DFT results

Q: What does r2SCAN+D4 give for monoclinic ordered GeSe0.5S0.5 in #11?
A: The computed band gap is 1.24 eV.
As measured, GeSe0.5S0.5 (alloy, Pnma) has a band gap of 1.38 eV (polarised absorption and photoreflectance).

Q: What does G₀W₀@PBEsol give for cubic CuGaAl in #216 (start: PBEsol)?
A: The quasiparticle weight Z at the Fermi level by G0W0 from PBEsol is 0.75, the narrowing of the bands at the Fermi level by G0W0 from PBEsol is -7 % and the occupied bandwidth by G0W0 from PBEsol is 10.96 eV.

Task: estimate the r2SCAN result for ZnPtO3 in R3c.
Answer: volume 10.6 Å³/atom

Task: estimate the r2SCAN result for orthorhombic Mg2NbO2F3 in #44.
Answer: net magnetic moment 0.00 μB/atom